First-principles data

Hg₂GeSe₄ [I4̄] ((100) in-plane biaxial strain of +1.5%) was studied in r2SCAN, where its V/N equals 27.6 Å³ per atom. When unstrained Hg2GeSe4 (I-4) is measured, the volume is 25.93 Å³/atom (diffraction). Within PBE, ordered Hf₀.₅Zr₀.₅O₂ [P4/mmm] is found to have a ΔH_f of -3.39 eV per atom. Within PBEsol, La2NiZnO6 [R-3] (+1.5% uniaxial strain along [0001]) (remark: doubtful) is found to have a static dielectric constant ε_0 of 30.2. Within PBEsol, Ga₂AlN₃ [P6₃mc] is found to have an a of 3.159 Å, a lattice parameter c of 15.39 Å, a mass density of 5.207 g/cm3 and a mean distance to the closest neighbouring atom of 1.919 Å. WMoIr₃Al₇ [P312] was studied in PBE, where its V/N equals 14.9 Å³ per atom. Au₃Cd [Pm3̄m] was studied in PBEsol, where its DOS within ~0.2 eV of E_F equals 0.311 states/eV per atom. Pd₃Co₃Si₂Ge [Pm] was studied in optB88-vdW (remark: doubtful: it includes the strain energy of another functional's geometry), where its ΔH_f equals -0.26 eV per atom. Within LDA, MnAu [Pm3̄m] (fixed MnHg cell) is found to have a magnetization M of 0.00 μB per atom. CoAl3 [P4/mmm] was studied in PBEsol, where its DOS within ~0.2 eV of E_F equals 0.454 states/eV per atom and its ⟨v_F⟩ equals 5.740 10⁵ m/s. CoNi₃GeSi₃ [Pm] was studied in r2SCAN, where its calculated electronic band gap equals 0.00 eV. TaV₂MoO₆ [R3] (+0.5% axial strain in the [0001] direction) was studied in PBE, where its magnetization M equals 0.31 μB per atom. Within HSE06, TiSn₂S₆ [P3̄m1] is found to have a calculated direct band gap of 1.406 eV.